1. intermetallic WPt4 (I4/m), biaxially strained by -1.2% in the (110) plane: DFT (LDA) calculated band gap E_g 0.00 eV
2. indium gallium arsenide InGa6As7 (R3m), biaxially strained by -1.6% in the (0001) plane: DFT-HSE06 calculated band gap E_g 1.02 eV
3. chalcopyrite-type zinc germanium phosphide, biaxially strained by -0.5% in the (110) plane: DFT-HSE06 calculated band gap E_g 1.94 eV [experiment: unstrained ZnGeP2 (chalcopyrite, I-42d): band gap 2.2 eV (0 K, direct)]
4. lead mercury selenide PbHgSe2 (C2/m): AM05 calculated band gap E_g 0.00 eV
5. sodium ytterbium oxide NaYbO2 (R-3m): DD-RSH-CAM (remark: 4f levels left out) calculated band gap E_g 7.49 eV [experiment: band gap 4.5 eV (optical absorption)]
6. Rb2FeSe2O6 (R-3m), on the lattice of K2FeSe2O6: OFR2 calculated band gap E_g 0.72 eV
7. C8H6Br4 (P-1): DD-RSH-CAM+SOC calculated band gap E_g 5.65 eV
8. Y2WMoSi2C (Cm), -1% uniaxial strain along [001]: DFT (LDA) calculated band gap E_g 0.00 eV
9. LiAlSe2 (lithium aluminum selenide) (I-42d), -0.8% strain applied along the [100] axis: DD-RSH-CAM calculated band gap E_g 4.58 eV [experiment: unstrained LiAlSe2 (Pna21): band gap 3.6 eV (powder, optical band gap)]
10. N5O2Ta2Y3 (I4/mmm): DFT-HSE06 calculated band gap E_g 1.29 eV
11. Co6Al5Ga3 (Pm), Pm order with 42% unlike pairs: DFT-HSE06 calculated band gap E_g 0.00 eV
12. Hg7Se5Te2 (R3m), +1.5% biaxial strain in the (0001) plane, other dimensions held: DFT-HSE06 calculated band gap E_g 0.00 eV
13. In2O (P-3m1): DFT-HSE06 calculated band gap E_g 0.00 eV
14. Gd2NiZn3 (Pmm2), -0.75% uniaxial strain along [010]: DFT-r2SCAN calculated band gap E_g 0.00 eV
15. CNNbZr (Pmma): DFT-PBEsol calculated band gap E_g 0.00 eV
16. Nb3Ir2PdZnIn2 (Amm2): DFT-r2SCAN calculated band gap E_g 0.00 eV